Calculated properties

orthorhombic Y2AgCu4Ga3 [C222, #21], tin incorporated on the gallium sublattice (Sn_Ga) (4-fold site), 1-in-9 replacement; r2SCAN; lattice parameter along the a axis: 5.847 Å; lattice constant b: 5.857 Å; c-axis length: 10.20 Å; average bond length at the dopant site (4 nearest neighbors): 2.642 Å; ΔV/V (per-atom volumes): 1.399 %
Mg2GaGe [P21/m], (010) surface, 6.0 Å film; PBEsol; calculated band-gap energy: 0.00 eV
tetragonal Ti4Pd [I4/mmm, #139], (101) face, 9.1 Å thick film; r2SCAN+SOC; DOS near EF (about ±0.2 eV): 1.276 states/eV per atom
tetragonal PdNi3 [P4/mmm, #123], (110) face, 5.5 Å thick film; BLYP+SOC; DOS near EF (about ±0.2 eV): 1.618 states/eV per atom; maximum spin magnetic moment on a single atom: 0.757 μ_B; magnitude of the largest atomic orbital magnetic moment: 0.095 μ_B
tetragonal hafnium germanate [P-421m, #113]; LDA; harmonic mean of the directional hole effective masses: 1.939 m_e
trigonal TaTi2Sn2Se10 [P3m1, #156], neutral selenium on the tin site (Se_Sn) (site 2 of 2), 45-atom supercell; optB88-vdW; DOS near EF (about ±0.4 eV): 0.339 states/eV per atom
hexagonal KLuO2 [P63/mmc, #194], neutral hydrogen interstitial (H_i), vs. pure elements, 32 atoms/cell; HSE06 (remark: doubtful: it includes the strain energy of another functional's geometry); ΔEf: 3.23 eV
monoclinic Sb2TeSe2 [C2/m, #12]; PBEsol+D3; V/N: 27.1 Å3/atom; vs lab value: Sb2TeSe2 (R3m): volume = 28.79 Å³/atom (diffraction)